DFT results

With GGA-PBEsol, we obtain for MoTiTaP3 (No. 156) a density of 7.806 g/cm³, a mean distance to the nearest neighbour of 2.465 Å, a lattice constant a of 3.229 Å, a lattice constant c of 9.841 Å and a mean distance from the Ti site to its 6 nearest neighbours of 2.490 Å.
Calculations on FeCo (No. 221) (uniaxial [111] strain of +3%) with rSCAN (remark: doubtful) yield a mean Fermi velocity of 7.345 10⁵ m/s.
Calculations on an isolated sheet of SnYSbS4 (constrained to the ScSnSbS4 lattice) with HSEsol (remark: doubtful) yield an electron affinity of 4.32 eV.
With GGA-PBE, we obtain for body-centered cubic lead (remark: doubtful: the cell is unstable against strain in DFT) an elastic constant C11 of 24.20 GPa, an elastic constant C12 of 46.22 GPa and an elastic constant C44 of 16.58 GPa.
Calculations on NbHfN2 (No. 174) with PET-OMat-S (machine-learned potential) yield a volume of 12.2 Å³ per atom.
With PET-OMat-S+D3(BJ) (machine-learned potential), we obtain for monoclinic indium monoselenide (No. 12) (P = 0.5 GPa) (remark: without LO-TO splitting) a top optical phonon of 210 cm⁻¹. In the lab, InSe (gamma (layered), R3m) at ambient pressure shows a highest zone-centre phonon of 227 cm⁻¹ (Raman).
Calculations on VNb2HfO8 (No. 65) (uniaxial [001] strain of +1.6%) with GGA-PBEsol yield a lattice constant a of 6.628 Å, a lattice constant b of 6.718 Å, a lattice constant c of 6.173 Å, a density of 6.563 g/cm³, a mean distance to the nearest neighbour of 2.007 Å and a shortest distance from O to its first shell of neighbours of 1.985 Å.
Calculations on an isolated sheet of ZrPtSSe3 (in-plane strain: -1.5%, biaxial) with GGA-PBEsol (remark: doubtful) yield an ionization potential of 5.23 eV.
Calculations on beta-Si3N4 (P63/m) (at 10 GPa) with GFN1-xTB (tight binding) yield a mean electron mass of 1.24 electron masses. In the lab, Si3N4 (amorphous) shows an electron mass of 0.5 m_e (film, approximate value).
Calculations on PbCa (No. 123) with RPBE (remark: doubtful: it includes the strain energy of another functional's geometry) yield an energy of formation of -0.46 eV per atom. Experimentally, it has a formation enthalpy of -119.7 kJ/mol.
With DFT-LDA, we obtain for TiS2 (P-3m1) (+2.4% biaxial strain in the (0001) plane, other dimensions held) a mean Fermi velocity of 3.238 10⁵ m/s, an energy relative to the unstrained cell of 11.94 meV/atom and a mean in-plane stress, positive in tension of 4.392 GPa.
With PET-OMat-S (machine-learned potential), we obtain for hcp Co (P63/mmc) (-1.2% biaxial strain in the (0001) plane) a lowest optical phonon at the zone centre (negative if imaginary) of 159.2 cm⁻¹.
With GGA-PBEsol, we obtain for Cu3Ag3Sn2 (R3m) a density of states within about 0.2 eV of the Fermi level of 0.238 states/eV per atom.
Calculations on Pt2Mn3W3 (No. 187) (+3% (11-20) biaxial strain) with GGA-PBEsol yield a density of states within about 0.2 eV of the Fermi level of 0.981 states/eV per atom, an energy relative to the unstrained cell of 35.32 meV/atom and a mean in-plane stress, positive in tension of 13.54 GPa.
With PET-OMat-S (machine-learned potential), we obtain for NiLa2SiO6 (No. 123) a volume of 11.3 Å³ per atom.
With r2SCAN+D3(BJ), we obtain for Zr2HfS3Se3 (No. 156) a volume of 23.9 Å³ per atom.
Calculations on IrPd5GeSi2 (No. 38) with PET-OMat-S (machine-learned potential) yield a bulk modulus of 168 GPa.
With GGA-PBE, we obtain for VTi4CN4 (No. 160) (uniaxial [0001] strain of +1%) a lattice constant a of 2.989 Å, a lattice constant c of 37.03 Å, a density of 5.398 g/cm³, a mean distance to the nearest neighbour of 2.109 Å, a shortest distance from C to its first shell of neighbours of 2.073 Å and a longest distance from C to its first shell of neighbours of 2.123 Å.
With rev-vdW-DF2, we obtain for Cd2Sn2SSe3 (No. 6) (P = 2 GPa) a density of 6.346 g/cm³, a mean distance to the nearest neighbour of 2.742 Å and a mean distance from the Cd site to its first shell of neighbours of 3.005 Å.
Calculations on Ni3Nb (No. 221) with MACE-MPA-0 (machine-learned potential) yield a shear modulus (Hill average) of 74.85 GPa, a Young's modulus (Hill average) of 199.6 GPa, an elastic constant C11 of 293.9 GPa, an elastic constant C12 of 151.8 GPa, an elastic constant C44 of 77.50 GPa and a Poisson's ratio (Hill average) of 0.333.
With GGA-PBEsol, we obtain for YSc2InN4 (P4mm) a hole mass (harmonic mean over directions) of 0.380 m_e, a shear modulus (Hill average) of 120.0 GPa, a Young's modulus (Hill average) of 295.3 GPa, an elastic constant C11 of 366.3 GPa and an elastic constant C12 of 79.90 GPa.
Calculations on a sheet of SiS2 (on the lattice of GeS2) with HSEsol yield a calculated smallest direct gap of 3.158 eV.
Calculations on TaTiN2 (No. 166) with GGA-PBE yield a density of states within about 0.2 eV of the Fermi level of 0.434 states/eV per atom and a mean Fermi velocity of 7.901 10⁵ m/s.
With r2SCAN meta-GGA, we obtain for Al2BaB2O7 (No. 155) a calculated band gap of 5.26 eV. In the lab, it shows an optical gap of 6.19 eV.
With GGA-PBEsol, we obtain for cubic rubidium cadmium fluoride a lowest optical phonon at the zone centre (negative if imaginary) of 54.94 cm⁻¹.
With GGA-PBE, we obtain for WVS4 (No. 14) (P = 5 GPa) a volume of 16.6 Å³ per atom.
With r2SCAN meta-GGA, we obtain for Ge (Ia-3) (-1% biaxial strain in the (111) plane) a density of states within about 0.2 eV of the Fermi level of 0.152 states/eV per atom.
Calculations on PdPt3Si4 (No. 6) (+3.6% (100) biaxial strain) with GGA-PBEsol yield a lattice constant a of 5.399 Å, a lattice constant b of 3.695 Å, a lattice constant c of 6.173 Å, a density of 10.84 g/cm³, a mean distance to the nearest neighbour of 2.425 Å and a shortest distance from Pd to its first shell of neighbours of 2.420 Å.
With GGA-PBEsol, we obtain for orthorhombic perovskite sodium zinc fluoride a calculated smallest direct gap of 3.699 eV.
Calculations on orthorhombic perovskite barium titanate with GGA-PBEsol yield a volume of 12.8 Å³ per atom. Experimentally, BaTiO3 (Amm2) has a volume of 12.85 Å³/atom (diffraction).
Calculations on SnSi7Ge8 (No. 115) with PW91 yield a lowest optical phonon at the zone centre (negative if imaginary) of 43.58 cm⁻¹.
With GGA-PBEsol, we obtain for Zn5Hg2S6Te (No. 160) (+1% (0001) biaxial strain) a lattice constant a of 3.987 Å, a lattice constant c of 68.10 Å, a density of 5.569 g/cm³, a mean distance to the nearest neighbour of 2.383 Å, a shortest distance from Zn to its first shell of neighbours of 2.290 Å and a longest distance from Zn to its first shell of neighbours of 2.624 Å.